Simulation summary

compound & space group & observed & theory & cell volume per atom [Å3/atom] \\
\hline
MgRh$_{2}$P$_{2}$ & I4/mmm & - & r2SCAN & 15 \\
CaAgSn$_{2}$Te$_{4}$ & P2/m & - & r2SCAN+rVV10 & 30 \\
Ni$_{9}$Ga$_{2}$Te & P4/mmm & - & r2SCAN & 12 \\
MnPdSi & Pnma & - & r2SCAN & 14 \\
SrZnSn & P6$_{3}$/mmc & - & r2SCAN & 28 \\
orthorhombic NH$_{4}$BF$_{4}$ & - & volume = 9.42 Å³/atom (140 K, diffraction) & r2SCAN+rVV10 & 8 \\
ScPdGe & P-6m2 & - & r2SCAN & 17 \\
Na$_{3}$Mn$_{2}$O$_{6}$ & C2 & - & r2SCAN+U & 11 \\
ZrCrGe & Pnma & - & r2SCAN & 17 \\
CuGa$_{2}$Se$_{3}$I & Cm & - & r2SCAN+rVV10 & 25 \\
PbC$_{2}$O$_{4}$ & P-1 & - & r2SCAN+rVV10 & 13 \\
Ba$_{3}$Au$_{4}$Bi$_{2}$ & C2/m & - & r2SCAN+rVV10 & 31 \\